LDA gives MnP-type CrP in Pnma a shear modulus of 155 GPa and a Young's modulus of 381 GPa. r2SCAN+rVV10 gives NbSe2Cl2 in #2 a lattice thermal conductivity along a at 300 K by the Boltzmann equation in r2SCAN of 4.99 W/(m K), a lattice thermal conductivity along b at 300 K by the Boltzmann equation in r2SCAN of 7.20 W/(m K), a lattice thermal conductivity along c at 300 K by the Boltzmann equation in r2SCAN of 1.95 W/(m K), a free path beyond which half of the heat is carried at 300 K by the Boltzmann equation in r2SCAN of 55.9 nm, a mean lattice thermal conductivity with one isotope of each element at 300 K by the Boltzmann equation in r2SCAN of 4.68 W/(m K) and a share of the heat-carrying phonons' scattering that is by four-phonon collisions at 300 K by the Boltzmann equation in r2SCAN of 5.3 %. r2SCAN+rVV10 predicts that InGeSe3 in #162 has a calculated band gap of 1.0 eV. r²SCAN gives Tm3Rh4Cd in R-3m a formation energy of -0.9 eV/atom. Boltzmann equation in r2SCAN+rVV10 predicts that tetragonal TlSe has a share of the lattice thermal conductivity that is tunnelling between modes at 300 K by the Boltzmann equation in r2SCAN of 13.71 %, a ratio of the best direction's lattice thermal conductivity to the worst's at 300 K by the Boltzmann equation in r2SCAN of 2.58, a lattice thermal conductivity in its worst direction at 300 K by the Boltzmann equation in r2SCAN of 0.37 W/(m K), a mean width of the phonons, as a share of their frequency, at 300 K by the Boltzmann equation in r2SCAN of 6.99 % and a mean lattice thermal conductivity in r2SCAN with dispersion forces at 300 K of 0.56 W/(m K). As measured, TlSe (I4/mcm) has a thermal conductivity of 0.62 W/(m K) (295 K, less the electrons' part, lattice part). r²SCAN gives the thulium tantalum silicide Tm2Ta3Si4 in #14 (remark: 4f levels left out) a calculated band gap of 0.0 eV. r2SCAN+U gives β-CrPO4 in #63 a bulk modulus of 134 GPa. r²SCAN gives the barium protactinium oxide Ba5Pa3O12 in #189 a density of 7.10 g/cm³, an energy above competing phases of -4 meV/atom, a cohesive energy of 6.67 eV/atom and a states at Fermi level of 0.37 per eV per atom. r²SCAN predicts that thiospinel MnSc2S4 has a calculated least direct gap of 1.61 eV. r²SCAN predicts that the gold thallium antimonide AuTlSb in #33 has a density of 10.80 g/cm³, an energy above competing phases of -14 meV/atom, a cohesive energy of 2.80 eV/atom and a states at Fermi level of 0.17 per eV per atom. strained cells' stresses (r2SCAN+rVV10) gives ordered CdTe0.5Se0.5 in #115 a longitudinal modulus, as AMSET was given it of 66 GPa. Meep, on r2SCAN+rVV10 gives the cesium tin telluride CsSn6Te8 in #147 a wire-grid extinction ratio at 248 nm of 23.6 dB and a wire-grid transmittance at 248 nm of 51 %. r²SCAN predicts that the (201) surface of intermetallic Sr2Au5Zn5 in #65 has a surface energy of 0.9 J/m2. r2SCAN+rVV10 predicts that the calcium yttrium silicide CaYSi2 in #59 has a volume of 22 Å³/atom. r²SCAN gives Zr2Co21B6 in Fm-3m a formation energy of -0.2 eV/atom. r²SCAN gives the (0001) surface of lead iridium oxide PbIr2O6 in #162 a surface energy of 0.4 J/m2. r²SCAN gives Hg2Ni2OF6 in #227 a net magnetic moment of 0.0 μB/atom. r²SCAN predicts that Sc3SiTe2 in #12 has a density of 4.84 g/cm³, an energy above competing phases of 3 meV/atom, a cohesive energy of 4.75 eV/atom and a states at Fermi level of 0.43 per eV per atom. r²SCAN predicts that the titanium molybdenum carbide Ti3MoC3 in #63 has a volume of 11 Å³/atom. PBEsol, with HSE06's band energies predicts that Al5As3Se3 in #25 has an ambipolar mobility of 17 cm²/(V s). r2SCAN+rVV10 gives Sb3Te2S2 in #12 a net magnetic moment of 0.0 μB/atom. r2SCAN, from the optical spectrum predicts that Cr3AlC2 in P63/mmc has a plasma energy of the free electrons of 3.19 eV. r2SCAN+rVV10 gives TlBiP2Se6 in #14 a bulk modulus of 26 GPa. Boltzmann equation in r2SCAN+U gives the nickel titanium oxide Ni15Ti4O24 in #164 a mean width of the phonons, as a share of their frequency, in r2SCAN+U at 300 K of 1.4 %.